DFT results

| Crystal | Space group | Case | Functional | Volume [Å³/atom] | experiment |
|---|---|---|---|---|---|
| Ti2CuAl5 intermetallic | #65 | - | optB88-vdW | 15.1 | - |
| Ba2LaTaO6 (barium lanthanum tantalum oxide) | #12 | - | HSE06 | 16.1 | - |
| NiAs-type MgSe | P63/mmc | - | PBEsol | 20.3 | - |
| CdSiN2 | #122 | - | HSE06 | 11.7 | - |
| RbKCa2As2 (rubidium potassium calcium arsenide) | #99 | - | r2SCAN | 34.3 | - |
| CdI2-type silicon disulfide | #164 | +2.25% uniaxial strain along [11-20] | PET-OMAD-S+D3(BJ) (machine-learned potential) | 17.0 | unstrained SiS2 (I-42d): volume 21.34 Å³/atom (diffraction) |
| La3ScS | Pm-3m | - | LDA | 32.1 | - |
| NbSi3C4 | #8 | - | PBEsol | 11.3 | - |